Calculations on CsCl-type TlCl (r2SCAN+rVV10 optimized structure) with r2SCAN+rVV10 with independent particles and r2SCAN+rVV10's gap, at long wavelengths yield a refractive index of 2.34 and a birefringence of 0.000. When TlCl (Pm-3m) is measured, the refractive index is 2.247 (at 589 nm). Calculations on powellite (MoCaO4) with PBE0 (remark: of the electrons alone, at long wavelengths) yield a refractive index of 1.87 and a birefringence of 2.87e-05. Experiment gives MoCaO4 (I41/a) a refractive index of 1.974 (powellite, tetragonal, at 589 nm) and a size of the birefringence of 0.011 (powellite, at 589 nm). With r2SCAN+U with independent particles and G0W0's gap, at long wavelengths, we obtain for perovskite KCoF3 (Pm-3m) (on the r2SCAN+U structure) a refractive index of 1.48 and a birefringence of 0.00210. In the lab, KCoF3 (Pm-3m) shows a refractive index of 1.475 (at 589 nm). With r2SCANh, we obtain for NaCl-type SrSe (remark: of the electrons alone, at long wavelengths) a refractive index of 2.13 and a birefringence of 0.000. Measurements on it find a refractive index of 2.22 (at 589 nm). Calculations on spinel Cr2CoO4 (Fd-3m, #227) (at the r2SCAN-D3 optimized geometry) with HSE06 (remark: on the structure from r²SCAN+D3, of the electrons alone, at long wavelengths) yield a refractive index of 2.18 and a birefringence of 0.000. With r2SCAN, we obtain for rock-salt RbCl (Fm-3m) (on the r2SCAN+D4 structure) (remark: of the electrons alone, at long wavelengths) a refractive index of 1.50 and a birefringence of 0.000. Measurements on it find a refractive index of 1.49 (rocksalt, single crystal). Calculations on CaTe2O5 (P2_1/c, #14) with B3LYP (remark: of the electrons alone, at long wavelengths) yield a refractive index of 1.79 and a birefringence of 0.159. Calculations on B1 PbS with r2SCANh (remark: of the electrons alone, at long wavelengths) yield a refractive index of 3.60 and a birefringence of 0.000. Measurements on it find a refractive index of 4.3 (at 632 nm, 298 K).